Simulation summary

At the PBE level, tetragonal HfTiN2 [P4/mmm, no. 123] (remark: without LO-TO splitting) shows a highest-frequency Γ mode without LO–TO splitting of 540 cm-1. At the PBE level, Pb2GeSn [P3m1] (remark: without LO-TO splitting) shows a highest-frequency Γ mode without LO–TO splitting of 177 cm-1. According to PET-OMAD-S (machine-learned potential), β-MoSi2 [P6_222, no. 180] (+0.8% uniaxial deformation along [1-100]) (remark: without LO-TO splitting) has a highest-frequency Γ mode without LO–TO splitting of 404 cm-1. When unstrained MoSi2 (I4/mmm) is measured, the highest zone-centre phonon is 440 cm⁻¹ (Raman scattering). According to PET-MAD-S 1.6+D3(BJ) (machine-learned potential), trigonal W2Mo2S5Se3 [P3m1, no. 156] (+3.6% equibiaxial strain in (0001), other strain components zero) (remark: without LO-TO splitting) has a highest-frequency Γ mode without LO–TO splitting of 413 cm-1. According to rigid-ion Morse (force field), tetragonal MgZn3O4 [P-4m2, no. 115] (+1.5% uniaxial deformation along [110]) (remark: without LO-TO splitting) has a highest-frequency Γ mode without LO–TO splitting of 670 cm-1. According to MACE-MPA-0 (machine-learned potential), tetragonal TaAs [I4_1md, no. 109] (under biaxial strain of +0.5% in the (001) plane) (remark: without LO-TO splitting) has a highest-frequency Γ mode without LO–TO splitting of 253 cm-1. Experiment gives TaAs (I41md) a highest zone-centre phonon of 261 cm⁻¹ (at room temperature, by polarised Raman scattering, on a single crystal). At the MACE-MPA-0 (machine-learned potential) level, rhombohedral MgHgSeTe [R3m, no. 160] (-4.5% uniaxial deformation along [1-100]) (remark: without LO-TO splitting) shows a highest-frequency Γ mode without LO–TO splitting of 234 cm-1. According to MACE-MPA-0 (machine-learned potential), orthorhombic La2YTaO7 [Cmmm, no. 65] (remark: without LO-TO splitting) has a highest-frequency Γ mode without LO–TO splitting of 696 cm-1.